LiGaSiS4 (I-4) / r²SCAN / mass per unit volume 2.59 g/cm^3 / energy above the lowest-energy combination of other phases -2 meV per atom / energy of cohesion 4.00 eV atom⁻¹ [expt.: LiGaSiS4 (monoclinic): density = 2.565 g/cm³ (single crystal, calculated from X-ray cell)]
L12 ScPt3 (Pm-3m) / GGA-PBE / mass per unit volume 16.29 g/cm^3 / energy above the lowest-energy combination of other phases -328 meV per atom / energy of cohesion 6.23 eV atom⁻¹ / total DOS at the Fermi energy 0.79 per eV per atom
Mn2Ga2S5 (P-3m1) / r2SCAN+rVV10 / site magnetic moment (max.) 4.26 μ_B / spontaneous magnetization 0.00 T / energy change from FM to the most stable non-FM ordering -61 meV per magnetic atom
Pa2GeAs2 (P4/nmm) / GGA-PBEsol / magnetic moment 0.00 Bohr magnetons per atom
SrZnOSe (P6_3mc) / r2SCAN+rVV10 / volume 20.4 Å³/atom
Ba3Sr15Ni2 (R3m) / r²SCAN / volume 52.5 Å³/atom
BiAu3F6 (Im-3m) / r²SCAN / volume 30.3 Å³/atom
Cs2LiScBr6 (Fm-3m) / r2SCAN+rVV10 / volume 31.0 Å³/atom
UO2(OH)2 (P2_1/c) / r2SCAN+rVV10 / calculated Eg^dir 2.86 eV
cubic LaCuO3 / r2SCAN linear response / θCW (linear response) -876 K
Rh2TeS2 (Pbcn) / r²SCAN / magnetic moment 0.00 Bohr magnetons per atom
Cl (Cmce) / r2SCAN+rVV10 / volume 25.6 Å³/atom [expt.: volume = 27.53 Å³/atom (22 K, diffraction)]
V2CrReB4 (Pmm2) / GGA-PBE / rigidity modulus 211 GPa / E 515 GPa
Na3W2Mo2O13 (I4/mmm) / r²SCAN / formation energy -2.23 eV atom⁻¹
BaMg2Si2 (I4/mmm) / r²SCAN / volume 23.9 Å³/atom [expt.: volume = 23.98 Å³/atom (diffraction)]
MnCuAs (Pnma) / GGA-PBE / magnetic moment 0.00 Bohr magnetons per atom